Simulation summary

Ni$_2$Cu$_2$Al$_3$ (space group I4mm) / r²SCAN / a-axis length 2.920 Å / lattice constant c 19.81 Å / calculated density 6.400 g/cc / average distance from each atom to its closest neighbor 2.478 Å / d$_{min}$(Al–first shell) 2.416 Å / longest Al–X distance (X = first-shell neighbor) 3.048 Å
IrRhSn$_4$ (space group P4/mmm) / r²SCAN / enthalpy of formation -0.36 eV per atom
BaSrZr$_2$O$_6$ (space group Pmm2), cell parameters taken from BaSrTi$_2$O$_6$ / HSEsol / theoretical band gap 5.10 eV
Nb$_6$Si$_2$BC (space group C2/m), cell parameters taken from Zr$_6$Si$_2$BC / vdW-DF-cx / density of electronic states g(E) within roughly 0.2 eV on either side of the Fermi level 0.556 states/eV per atom
NpBr$_3$ (neptunium(III) bromide) (space group P6$_3$/m) / PBEsol+U / volume per atom 29.4 Å³ per atom [measured: volume = 29.73 Å³/atom (diffraction)]
OsCl2F6 (space group R-3) / r²SCAN+D3(BJ) (remark: doubtful) / lattice constant c 9.402 Å
Hf$_2$Ir$_2$Co$_2$InAl (space group P-4m2) / PET-OMat-S (machine-learned potential) / enthalpy of formation -0.63 eV per atom
Cr$_6$InSi (space group Pm-3) / r²SCAN / a-axis length 4.639 Å / calculated density 7.566 g/cc / average distance from each atom to its closest neighbor 2.141 Å / d$_{min}$(Si–first shell) 2.524 Å / longest Si–X distance (X = first-shell neighbor) 2.524 Å
tetragonal dichromium boride, uniaxial strain ε = -1% along [001] / HSE / volume per atom 9.0 Å³ per atom [measured: unstrained Cr2B (I4/mcm): volume = 9.67 Å³/atom (diffraction)]
CrPt7 (space group I4/mmm) / MACE-MPA-0 (machine-learned potential) / volume per atom 15.3 Å³ per atom
LuNiGa$_5$ (space group P4/mmm), biaxial ε$_∥$ = +3%, (001) plane / HSE / volume per atom 17.6 Å³ per atom
C$_{20}$H$_{12}$Cl$_2$N$_4$O$_4$ (space group Cc) / HSE06+D3(BJ) / theoretical band gap 2.37 eV